DFT results

K5CoO2Se (P4/mmm)
functional: r²SCAN+rVV10
largest atomic magnetic moment: 1.68 Bohr magnetons
μ_0M_s: 0.00 T
energy of the lowest non-ferromagnetic order relative to the ferromagnetic state: -5 meV per magnetic atom

Sr3Ga2P4 (C2/c)
functional: r²SCAN+U
modulus of rigidity: 32 GPa
Young's modulus of elasticity: 79 GPa

Ba2TiSi2O8 (P4bm)
functional: r²SCAN+U
calculated density: 4.41 g/cc
energy relative to competing phases: -18 meV per atom
experiment: density 4.45 g/cm³ (fresnoite, single crystal, calculated from X-ray cell, X-ray density)

Li2W2O7 (lithium ditungstate) (P-1)
functional: HSE06
theoretical minimum vertical gap between the valence and conduction bands: 5.30 eV
theoretical Eg (with SOC): 5.20 eV
calculated density: 5.98 g/cc
energy relative to competing phases: 7 meV per atom
experiment: optical gap 4.03 eV (powder, absorption onset in UV-Vis diffuse reflectance), band gap 4.03 eV (powder, UV-Vis diffuse reflectance)

Ca16Zr9Ta7O41N7 (P1)
functional: r2SCAN
modulus of rigidity: 96 GPa
Young's modulus of elasticity: 242 GPa

Ca3Ta2O8 (I41/a)
functional: HSE06
net magnetic moment μ: 0.00 μB/atom

huntite-type neodymium gallium borate
functional: Boltzmann equation in the hybrid HSE06
wave-like tunneling fraction of κL at 300 K from the Boltzmann transport equation with HSE06: 10.63 %
κL,max/κL,min at 300 K (HSE06, BTE): 1.25
HSE06-BTE phonon thermal conductivity at 300 K, minimised over all directions: 4.42 W/m·K
mean ratio of phonon linewidth to phonon frequency at 300 K from the Boltzmann equation with HSE06 force constants: 1.82 %
average lattice thermal conductivity at 300 K (HSE06): 4.8 W/m·K

Ca4Nb6O19 (I23)
functional: r²SCAN+rVV10
ΔEf: -3.08 eV per atom

Ta3GaSi (Pmc2_1)
functional: r2SCAN
modulus of rigidity: 130 GPa
Young's modulus of elasticity: 324 GPa

La2Mo3O12 (lanthanum(III) molybdate) (C2/c)
functional: r2SCAN
r2SCAN phonon thermal conductivity in the a direction at 300 K from Boltzmann transport theory: 1.67 W/m·K
lattice thermal conductivity along the b axis at 300 K (BTE, r2SCAN): 1.34 W/m·K
c-axis phonon thermal conductivity κph at T = 300 K (Boltzmann transport equation, r²SCAN meta-GGA): 1.26 W/m·K
MFP below which phonons contribute 50% of κ_lat at 300 K (r²SCAN, BTE): 9.8 nm
κL (avg., isotopically pure, 300 K, r2SCAN-BTE): 1.43 W/m·K
fractional four-phonon contribution to the inverse lifetime of heat-carrying phonons at 300 K from Boltzmann transport theory at the r2SCAN level: 14.6 %

Na3LaO3 (Pm-3m)
functional: HSE06
ΔEf: -2.06 eV per atom

Ag2SiO3 (silver metasilicate) (Cmc2_1)
functional: HSE06
theoretical energy gap: 1.73 eV

Ca2YW2O8(AsO4) (I41/a)
functional: r²SCAN+rVV10
cell volume per atom: 12.3 Å^3/atom
experiment: volume 12.41 Å³/atom (293 K, diffraction)

Na2Sr3Pd (Cmmm)
functional: r2SCAN
cell volume per atom: 42.1 Å^3/atom

triclinic potassium gadolinium molybdate
functional: r²SCAN+U
theoretical minimum vertical gap between the valence and conduction bands: 3.88 eV

β-germanium nitride (P6_3/m)
functional: HSE06
ΔEf: -0.09 eV per atom
experiment: Ge3N4 (phase not stated): formation enthalpy -15.7 kcal/mol (298 K)

Ta5Ga3B (P6_3/mcm)
functional: r2SCAN
theoretical energy gap: 0.00 eV

SrMg3GeN4(10-1) surface (Cm)
functional: r2SCAN
remark: may be polar
specific surface energy: 1.30 J m⁻²

Be2SnSiP4 (I-4)
functional: strained cells' levels (r²SCAN, without spin-orbit coupling)
electron deformation potential: 1.5 eV

skutterudite iridium triphosphide (Im-3)
functional: r2SCAN
calculated density: 7.28 g/cc
energy relative to competing phases: -125 meV per atom
atomization energy per atom: 5.07 eV per atom
experiment: density 7.36 g/cm³ (skutterudite, 298 K, X-ray density)

LaHg2Bi (P4/mmm)
functional: r2SCAN
cell volume per atom: 28.5 Å^3/atom

Rb2Bi2O5 (P4/mmm)
functional: r²SCAN+rVV10
bulk modulus B0: 71 GPa

Fe2MnAl (I4/mmm)
functional: r²SCAN, with independent particles
film k at 248 nm: 2.07
Re(ñ) of the film at 248 nm: 1.77

Mg2CdZn2Te5 (I-4m2)
functional: HSE06
theoretical minimum vertical gap between the valence and conduction bands: 2.26 eV